Computed values

Tl2Cd2(SO4)3 [P213] / HSE06+D3 (remark: D3 may have made this false) / theoretical Eg^dir: 6.08 eV
bytízite (Cu3SbSe3) / r2SCANh / theoretical Eg^dir: 1.56 eV
monoclinic H2 Mg7 O16 Si4 [C2] / PBE0 / theoretical Eg^dir: 7.18 eV
orthorhombic Cs3 Cu2 I5 [Pnma] / AM05 / theoretical Eg^dir: 2.45 eV [lab value: band gap = 3.8 eV (single crystal)]
trigonal Cs1 O12 Se2 Ta3 [P-3m1], on the r2SCAN structure / LC-ωPBE / theoretical Eg^dir: 9.66 eV
rock-salt EuS / DFT-HSE06 / theoretical Eg^dir: 1.00 eV
rock-salt LiH, on the r2SCAN structure / PBE0 / theoretical Eg^dir: 4.64 eV
monoclinic Ge1 In2 Li2 S6 [Cc] / HSEsol / theoretical Eg^dir: 3.04 eV [lab value: optical gap = 3.45 eV (at an unstated temperature)]